First-principles data

Formula & Space group & System & Theory & Remark & Result & experimental value \\
\hline
AlSiCN & Pmc21 & - & the study of doping limits (r²SCAN, against HSE06's band edges) & - & p-type Fermi-level pinning energy above the valence-band maximum 0.42 eV; n-type pinning energy below the CBM 0.662 eV & - \\
cubic Sc$_3$MoN$_4$ & No. 217 & - & r²SCAN & - & bulk modulus 237 GPa & - \\
Ca3Ga3NbSi2O14 & P321 & - & HSE06 & - & heat of formation -2.73 eV atom⁻¹ & - \\
cubic MgMn$_3$O$_4$ & No. 221 & V$_\text{Mn}^{0}$, Mn-rich & r²SCAN+U & - & ΔE$_f$ 2.49 eV & - \\
monoclinic Ba$_2$GaSnN & No. 11 & start: HSE06 & GW (G0W0@HSE06) & - & computed energy gap 0.30 eV & - \\
tetragonal BeGa$_2$S$_4$ & No. 121 & - & r²SCAN & - & heat of formation -0.95 eV atom⁻¹ & - \\
trigonal V$_3$MoRu$_2$ & No. 164 & - & r²SCAN & - & net spin moment 0.00 Bohr magnetons per atom & - \\
3R-NbS$_2$ & - & - & r²SCAN+D4 & - & heat of formation -1.23 eV atom⁻¹ & NbS2 (phase not stated): formation enthalpy -356 kJ/mol (298.15 K) \\
La3Mg7Sn4 & C2/m & - & r²SCAN+rVV10 & - & cell volume per atom 26.0 A^3/atom & - \\
SrSnSb2 & R-3m & - & r²SCAN+rVV10 & - & cell volume per atom 32.3 A^3/atom & - \\
Pd3Sn4 & C2/m & interstitial C & r²SCAN & - & binding energy (BE) of one additional C atom -3.31 eV; excess volume of the cell with one added C atom over the pristine cell 8.2 Å^3; change in total magnetic moment of the cell on adding one C atom 0.00 μ_B & - \\
tetragonal RaCd$_2$V$_2$O$_8$ & No. 142 & - & r²SCAN+U & - & bulk modulus 81 GPa & - \\
hexagonal Al$_3$BC$_3$ & No. 194 & - & r²SCAN & - & cell volume per atom 11.4 A^3/atom & - \\
monoclinic Zn$_2$Ge$_2$SbAs$_3$ & No. 5 & (001) surface plane & r²SCAN+rVV10 & may be polar & surface energy σ 0.87 J/m2 & - \\
orthorhombic Y$_2$Cu$_2$Ag & No. 65 & (061) surface plane & r²SCAN+rVV10 & - & surface energy σ 1.36 J/m2 & - \\
monoclinic La$_4$PdCu$_3$ & No. 6 & - & LDA & - & shear modulus 15 GPa; Young's modulus 42 GPa & - \\
orthorhombic Ta$_{24}$W$_7$Bi & No. 69 & - & r²SCAN & - & ρ$_{calc}$ 17.13 g/cm3; formation energy with respect to competing phases 44 meV/atom; cohesive energy 7.79 eV atom⁻¹; density of states at the Fermi level 0.91 per eV per atom & - \\
monoclinic Gd$_2$MoO$_6$ & No. 15 & - & HSE06 & - & computed energy gap 3.40 eV & band gap 3.28 eV (powder, absorption edge from reflection spectrum) \\
In3GaO6 & R-3 & - & G0W0 with spin-orbit coupling & - & computed energy gap 3.39 eV & - \\
hexagonal Sc$_3$V$_2$Si$_3$ & No. 193 & (0001) surface plane & r²SCAN & - & work function φ 3.47 eV & - \\
CuMg2InTe4 & I-42m & - & r²SCAN+rVV10 & - & cell volume per atom 31.8 A^3/atom & - \\
VAs & Cmcm & (010) surface & r²SCAN & - & surface energy σ 1.33 J/m2 & - \\
monoclinic Sr$_2$Rh$_2$Si & No. 15 & (100) surface plane & r²SCAN & - & surface energy σ 0.76 J/m2 & - \\
monoclinic Cu$_2$CdSnTe$_3$S & No. 8 & (010) surface plane & the study of adsorption in HSE06 (starting from r²SCAN+rVV10's structures) & at this coverage & adsorption energy E$_{ads}$ of CH$_3$ calculated with the HSE06 hybrid functional 2.06 eV & - \\